First-principles data

Ni6SiTe2 [I4mm, no. 107] / r²SCAN / V/N: 14 Å^3/atom
BaSnO3 [P63/mmc] / r²SCAN / V/N: 15 Å^3/atom [measured: BaSnO3 (Pm-3m): volume = 13.87 Å³/atom (diffraction)]
BaSr3Ti4O12 [Im-3m, no. 229] / HSE / V/N: 12 Å^3/atom
TaSbO5 [Cc, no. 9] / r²SCAN / V/N: 12 Å^3/atom
SrTiSiO5 [P212121, no. 19] / HSE / V/N: 13 Å^3/atom
Ag3NbS4 [P-43n, no. 218] / r2SCAN+rVV10 / V/N: 22 Å^3/atom
EuUS2 [R-3m, no. 166] / r²SCAN / V/N: 23 Å^3/atom
Sr2CuH5 [Ama2, no. 40] / r2SCAN+rVV10 / V/N: 14 Å^3/atom
MgB4 (magnesium tetraboride) [Pnma, no. 62] / r2SCAN+rVV10 / V/N: 9 Å^3/atom [measured: volume = 9.04 Å³/atom (diffraction)]
Ti3GeO8 [P-4m2, no. 115] / r2SCAN+U / V/N: 11 Å^3/atom
NiGe2 [Pnnm] / r²SCAN / V/N: 15 Å^3/atom
RhPd3Si2 [P-62m] / r²SCAN / V/N: 14 Å^3/atom
CuVO3 [C2/c, no. 15] / r2SCAN+U / V/N: 13 Å^3/atom
MgNi [Cmcm] / r²SCAN / V/N: 14 Å^3/atom
Ba2ScAlO5 [P63/mmc] / HSE / V/N: 16 Å^3/atom
Ba2CaB2N4 [P21/c, no. 14] / r2SCAN+rVV10 / V/N: 17 Å^3/atom
Li2SrGeS4 [I-42m, no. 121] / HSE / V/N: 21 Å^3/atom [measured: volume = 20.73 Å³/atom (293 K, diffraction)]
Sr7Bi2Sn23O32 [P1, no. 1] / r²SCAN / V/N: 19 Å^3/atom
Tl2ThBr6 [P21/c, no. 14] / r2SCAN+rVV10 / V/N: 36 Å^3/atom
Sr3Sc2O5Cl2 [I4/mmm, no. 139] / r²SCAN / V/N: 17 Å^3/atom
Zr2SnO5 [P21/c, no. 14] / HSE / V/N: 13 Å^3/atom
AsPSe3 [P21/c, no. 14] / r2SCAN+rVV10 / V/N: 26 Å^3/atom
Ca2ThB6C6 [Pbam, no. 55] / GGA-PBEsol / V/N: 11 Å^3/atom
Sr3Te2Br2 [R-3m, no. 166] / r2SCAN+rVV10 / V/N: 36 Å^3/atom
SrWO4 [I41/amd] / r2SCAN+rVV10 / V/N: 17 Å^3/atom
HfGa7Sb8 [F-43m] / r2SCAN+rVV10 / V/N: 29 Å^3/atom
KZr2BO2 [P-3m1, no. 164] / r²SCAN / V/N: 15 Å^3/atom
Sr5In [Pnma, no. 62] / r²SCAN / V/N: 50 Å^3/atom
CaScGaSiO6 [P21/c, no. 14] / r²SCAN / V/N: 12 Å^3/atom
Nb20Co3Pt6Al [Pm] / r²SCAN / V/N: 17 Å^3/atom
LiNiVO4 (lithium nickel vanadate) [P4122, no. 91] / r²SCAN / V/N: 10 Å^3/atom
B15PN16 [P-3m1, no. 164] / HSE06+D3 / V/N: 10 Å^3/atom